Simulation summary

## rhombohedral Ba4O3 (No. 166)
r2SCAN+rVV10 results
area-normalized exfoliation energy: 68.2 meV/Å^2
E_exf (no vdW term): 59.57 meV/Å^2

## TbTeI (Pmmn)
rev-vdW-DF2 results
density: 6.04 g/cm^3
ΔE vs. competing phases: 14 meV/atom

## 1T-TaS2 (P-3m1)
vdW-DF-cx results
magnetic moment: 0.00 μB/atom

## monoclinic BaBeSiO4 (No. 8)
r2SCAN results
E_form: -3.18 eV per atom

## tetragonal TiRh8 (No. 139)
r2SCAN results
bulk modulus B_0: 265 GPa

## orthorhombic BiTaO4 (bismuth orthotantalate) (No. 60)
r2SCAN results
density: 8.83 g/cm^3
ΔE vs. competing phases: 31 meV/atom
cohesive energy: 6.00 eV per atom
experiment: BiTaO4 (phase not stated): density = 9.149 g/cm³ (from XRD lattice parameters)

## tetragonal PbO (plumbous oxide) (No. 129)
HSE06 results
computed bandgap energy: 2.23 eV
experiment: band gap = 1.94 eV (300 K, optical absorption)

## triclinic Gd8Lu7YO24 (No. 2)
r2SCAN results
density: 8.88 g/cm^3
ΔE vs. competing phases: 50 meV/atom
cohesive energy: 7.11 eV per atom

## tetragonal PtCrSbO6 (No. 102)
HSE06 results
average volume per atom: 10.7 Å3/atom

## Th2Cu2Tl (Cmmm), (010) surface
r2SCAN results
WF: 4.13 eV

## rhombohedral Ti3Co4Cu (No. 166)
r2SCAN results
remark: 66% if the elements aren't told apart
fractional area of the dominant set of symmetry-equivalent faces on the Wulff polyhedron: 37 %

## hexagonal Gd3Pd2In3 (No. 189), neutral Pd vacancy, Pd-rich
r2SCAN results
E_f: 1.85 eV

## Cs2K2OCl2 (I4/mmm)
r2SCAN+rVV10 results
density: 3.19 g/cm^3
ΔE vs. competing phases: 8 meV/atom
cohesive energy: 3.12 eV per atom

## MgZnSnO4 (Imma), put: In, on: Mg, density: saturated, kelvin: 300, level: hse06-edges
py-sc-fermi, on r2SCAN's energies with HSE06's band edges results
log10 of the free electron concentration in cm⁻³ at 300 K: 15.9
log₁₀ of the number of donor atoms incorporated in the lattice per cubic centimeter: 19.1
E_C − E_F at 300 K: 0.16 eV

## CoTe2 (P-3m1)
r2SCAN+rVV10 results
E_form: -0.16 eV per atom
experiment: CoTe2 (Pnnm): formation enthalpy = -19.5 kcal/mol (measured at 603-723 K, corrected to 298 K with estimated heat capacity change, emf cell)

## Ca3Y2Si3O12 (Ia-3d)
HSE06 results
computed minimum vertical gap between the valence and conduction bands: 5.67 eV

## tetragonal Cu7PdP8N16(112) (No. 82)
r2SCAN results
remark: may be polar
surface formation energy: 1.56 J/m^2

## cubic PrY31Ag32 (No. 229)
r2SCAN results
average volume per atom: 23.9 Å3/atom

## cubic Y16Zn7PdS32 (No. 215)
r2SCANh results
E_form: -1.94 eV per atom

## trigonal Na8Tl7Ni8InF48(0001) (No. 149)
r2SCAN results
surface formation energy: 0.30 J/m^2

## monoclinic CuHg12Cd11O24 (No. 12)
r2SCAN results
bulk modulus B_0: 60 GPa

## tetragonal EuNi2Sb2(001) (No. 139)
r2SCAN+rVV10 results
WF: 2.74 eV

## rhombohedral CsYSe2(10-14) (No. 166)
r2SCAN+rVV10 results
surface formation energy: 0.43 J/m^2

## tetragonal Zn4BeS5 (No. 119)
r2SCAN results
magnetic moment: 0.00 μB/atom

## rhombohedral elemental antimony
r2SCAN results
density: 6.40 g/cm^3
cohesive energy: 2.55 eV per atom
electronic density of states at the Fermi level N(E_F): 0.067 per eV per atom
experiment: density = 6.69 g/cm³ (300 K), cohesive energy = 60.8 kcal/mol (heat of atomization)

## BiCuOS (P4/nmm)
an optimally tuned hybrid (PBE-based, with a spin-orbit correction) results
computed optimally tuned hybrid-functional separation between the lowest direct gap and the fundamental gap: 0.13 eV

## monoclinic BaSn2S3 (No. 11), N in an interstitial position
the study of a defect (r2SCAN+rVV10, against HSE06's band edges) results
E_f(defect) at E_F = (E_V + E_C)/2 for the most favorable chemical potentials: 2.37 eV
interstitial formation energy at mid-gap (elemental reference): 1.34 eV

## Rb2ZnSnSe4 (I-42m)
HSE06 results
computed minimum vertical gap between the valence and conduction bands: 2.76 eV
computed E_g (with SOC): 2.62 eV

## tetragonal In2TeS4 (No. 87)
the study of doping limits (r2SCAN+rVV10, against HSE06's band edges) results
n-type doping limit below the CBM: 0.73 eV
p-type doping limit relative to the valence band maximum: 0.61 eV
higher of the two doping limits, each measured into the gap from its band edge: 0.73 eV

## alpha-Zr5Si4(110)
r2SCAN results
surface formation energy: 1.94 J/m^2

## hexagonal Pu2In (No. 194)
r2SCAN results
bulk modulus B_0: 51 GPa

## SrY2O4 (Pnma), (010) surface
G0W0 from r2SCAN, with the vacuum from r2SCAN results
IP (G0W0): 5.87 eV
electron affinity χ at the G_0W_0 level: -0.19 eV